{"compound": "tetragonal YScIn2N4", "space_group": "I-4m2", "system": "+4.5% biaxial strain in (001), no Poisson relaxation", "method": "MS0", "E(ε) − E(0) [meV atom⁻¹]": 49.77, "average of the two in-plane principal stresses (tension taken as positive) [GPa]": 13.06}
{"compound": "tetragonal BaRu2Sb2", "space_group": "I4/mmm", "method": "PBEsol+SOC", "electronic density of states near the Fermi level (within about 0.2 eV) [states/eV per atom]": 0.387}
{"compound": "orthorhombic Cs3TaS2Se2", "space_group": "Fmm2", "system": "+2% (001) biaxial strain", "method": "DFT-PBEsol", "E(ε) − E(0) [meV atom⁻¹]": 3.328, "average of the two in-plane principal stresses (tension taken as positive) [GPa]": 0.680}
{"compound": "hexagonal Zr4InSnN2", "space_group": "P-6m2", "method": "DFT-HSE06", "electronic density of states near the Fermi level (within about 0.2 eV) [states/eV per atom]": 0.359, "G_Hill [GPa]": 82.45, "VRH-averaged elastic modulus E [GPa]": 208.8, "elastic modulus C11 [GPa]": 248.2, "elastic modulus C12 [GPa]": 88.19, "elastic modulus C13 [GPa]": 105.7}
{"compound": "tetragonal PbO", "space_group": "I4/m", "system": "applied [100]–[001] shear of +3.6%", "method": "rVV10", "lowest zone-center optical phonon frequency (negative if imaginary) [cm⁻¹]": 26.52}
{"compound": "monoclinic SnPtS2TeSe", "space_group": "C2/m", "system": "-2.4% uniaxial strain parallel to [010]", "method": "r²SCAN+D3(BJ)", "cell parameter a [Å]": 12.05, "lattice parameter b [Å]": 7.372, "c [Å]": 8.656, "density [g/cm³]": 6.727, "average nearest-neighbor distance [Å]": 2.495, "shortest S–neighbor distance in the first coordination shell [Å]": 2.398}
{"compound": "tetragonal Ba2AuAlO4", "space_group": "P4/mmm", "method": "DFT-PBEsol", "average volume per atom [Å³ per atom]": 15.3}
{"compound": "cubic ZrHfZn4", "space_group": "F-43m", "method": "DFT-HSE06", "enthalpy of formation [eV/atom]": -0.22}
{"compound": "cubic MoV", "space_group": "Pm-3m", "method": "DFT-r2SCAN", "remark": "without LO-TO splitting", "highest optical phonon frequency at Γ [cm⁻¹]": 297}
{"compound": "monoclinic Mg2CdHgZnTe5", "space_group": "Cm", "method": "DFT-HSE06", "calculated electronic band gap [eV]": 1.91}
{"compound": "orthorhombic In2Al3As5", "space_group": "Imm2", "method": "HISS", "calculated minimum vertical band gap [eV]": 2.137}
{"compound": "monoclinic InHOS", "space_group": "P21/m", "method": "DFT-PBEsol", "average high-frequency dielectric constant": 4.930, "long-wavelength refractive index n_∞ averaged over polarisation directions": 2.220}
{"compound": "tetragonal Mg2BeZnSe4", "space_group": "I-42m", "method": "DFT-PBEsol", "remark": "without LO-TO splitting", "highest optical phonon frequency at Γ [cm⁻¹]": 464}
{"compound": "monoclinic Sc3Br2ClI6", "space_group": "Cm", "method": "rVV10", "CBM effective mass [m₀]": 3.13}
{"compound": "tetragonal MgHgSe2", "space_group": "P-4m2", "system": "+3.6% (001) biaxial strain", "method": "DFT-PBEsol", "lowest zone-center optical phonon frequency (negative if imaginary) [cm⁻¹]": 41.38, "orientation-averaged phonon thermal conductivity at 300 K [W/(m·K)]": 2.089, "lattice thermal conductivity perpendicular to the c axis at 300 K [W/(m·K)]": 2.413, "κ_L along the c axis at 300 K [W/(m·K)]": 1.442, "mean κ_lat of the monoisotopic crystal at T = 300 K [W/(m·K)]": 2.107}
{"compound": "orthorhombic TiRh2Ge2", "space_group": "Fmmm", "method": "DFT-PBEsol", "electronic density of states near the Fermi level (within about 0.4 eV) [states/eV per atom]": 0.652, "highest Gamma-point phonon wavenumber of the calculated cell [cm⁻¹]": 350.5}
{"compound": "tetragonal Ti2HfCN2", "space_group": "I4/mmm", "method": "DFT-PBEsol", "average volume per atom [Å³ per atom]": 10.4}
{"compound": "tetragonal ScNbSn", "space_group": "P4/nmm", "method": "DFT-HSE06", "remark": "without LO-TO splitting", "highest optical phonon frequency at Γ [cm⁻¹]": 232}
{"compound": "cubic Lu2AgSn", "space_group": "Fm-3m", "method": "AM05", "average volume per atom [Å³ per atom]": 22.8}
{"compound": "orthorhombic LuCo2Ge2", "space_group": "Fmmm", "method": "optPBE-vdW", "electronic density of states near the Fermi level (within about 0.4 eV) [states/eV per atom]": 0.696}
{"compound": "monoclinic Sc2CrN3", "space_group": "C2/m", "method": "DFT-PBEsol", "enthalpy of formation [eV/atom]": -1.53}
{"compound": "trigonal HfO2", "space_group": "P-3m1", "method": "rev-vdW-DF2", "remark": "without LO-TO splitting", "highest optical phonon frequency at Γ [cm⁻¹]": 555, "measured": "HfO2 (P21/c): highest zone-centre phonon 773 cm⁻¹ (Raman scattering)"}
{"compound": "CsRb3Se2", "space_group": "P-4m2", "method": "DFT-r2SCAN", "average volume per atom [Å³ per atom]": 45.2}
{"compound": "monoclinic Ba4CoCuO6", "space_group": "C2/m", "method": "DFT-PBEsol", "enthalpy of formation [eV/atom]": -2.09}
{"compound": "tetragonal In4SnSb", "space_group": "P4/mmm", "method": "DFT-PBEsol", "lowest zone-center optical phonon frequency (negative if imaginary) [cm⁻¹]": 24.64}
{"compound": "cubic FrCsPb2F6", "space_group": "Fm-3m", "system": "-0.8% (111) biaxial strain", "method": "DFT-r2SCAN", "remark": "without LO-TO splitting", "highest optical phonon frequency at Γ [cm⁻¹]": 430}
{"compound": "tetragonal La3Ni2Au", "space_group": "P4/mmm", "method": "DFT-HSE06", "enthalpy of formation [eV/atom]": -0.38}
{"compound": "ZrAgGe2", "space_group": "P4/nmm", "method": "DFT-HSE06", "calculated electronic band gap [eV]": 0.00}
{"compound": "orthorhombic La2Al3Ga", "space_group": "Pmm2", "method": "DFT-r2SCAN", "average volume per atom [Å³ per atom]": 25.2}
{"compound": "monoclinic Ba2Y2O5", "space_group": "C2/m", "system": "-1.5% uniaxial strain parallel to [100]", "method": "DFT-r2SCAN", "E(ε) − E(0) [meV atom⁻¹]": 1.452, "axial stress under uniaxial loading (tensile positive) [GPa]": -1.794}
{"compound": "monoclinic Ag2HgGeSe3Te", "space_group": "Cm", "method": "DFT-HSE06", "enthalpy of formation [eV/atom]": -0.27}
{"compound": "cubic BaRaCaSeO6", "space_group": "F-43m", "method": "r²SCAN+D3(BJ)", "remark": "without LO-TO splitting", "highest optical phonon frequency at Γ [cm⁻¹]": 702}